{"formula": "rhombohedral PtCu6", "sg": "R-3m, no. 166", "case": "at 2.5 GPa", "xc": "DFT (r2SCAN)", "computed band gap [eV]": 0.00}
{"formula": "zinc-blende BeS", "sg": "F-43m", "case": "-1% uniaxial strain along [001]", "xc": "PBE0@PBE", "computed band gap [eV]": 4.68, "lab value": "unstrained BeS (F-43m): band gap 5.5 eV"}
{"formula": "cubic HfPtSi", "sg": "F-43m, no. 216", "case": "under biaxial strain of -1% in the (110) plane", "xc": "PBE0@PBE", "computed band gap [eV]": 2.07}
{"formula": "cubic ordered CuZnAs0.25P0.75", "sg": "P-43m, no. 215", "case": "(001) plane strained biaxially by +3%, remaining dimensions unchanged", "xc": "DFT (PBE)", "computed band gap [eV]": 0.00}
{"formula": "NaAuTe", "sg": "P4/nmm", "xc": "r2SCANh", "computed band gap [eV]": 0.55}
{"formula": "ThCr2Si2-type BaPd2As2", "sg": "I4/mmm, no. 139", "xc": "DFT-LDA", "computed band gap [eV]": 0.00, "lab value": "band gap 0 eV (a metal, no gap)"}
{"formula": "cubic Cd2Ta2O7", "sg": "Fd-3m, no. 227", "case": "under biaxial strain of +4.5% in the (110) plane", "xc": "HSE06@PBE", "computed band gap [eV]": 3.21, "lab value": "unstrained Cd2Ta2O7 (Fd-3m): band gap 3.35 eV"}
{"formula": "orthorhombic W3O8", "sg": "Cmmm, no. 65", "case": "(001) plane strained biaxially by +1.5%, remaining dimensions unchanged", "xc": "AM05", "computed band gap [eV]": 0.00}